DFT results

DFT-HSE06 gives Ni3Ge (Fm-3m) (remark: doubtful: it includes the strain energy of another functional's geometry) an enthalpy of formation of -0.19 eV atom⁻¹. When Ni3Ge (Pm-3m) is measured, the formation enthalpy is -117 kJ/mol.

DFT-PBEsol predicts that Pd2B (Pnnm) (at 4 GPa) has an average volume per atom of 12.2 Å3/atom. When Pd2B (Pnnm) at ambient pressure is measured, the volume is 12.47 Å³/atom (diffraction).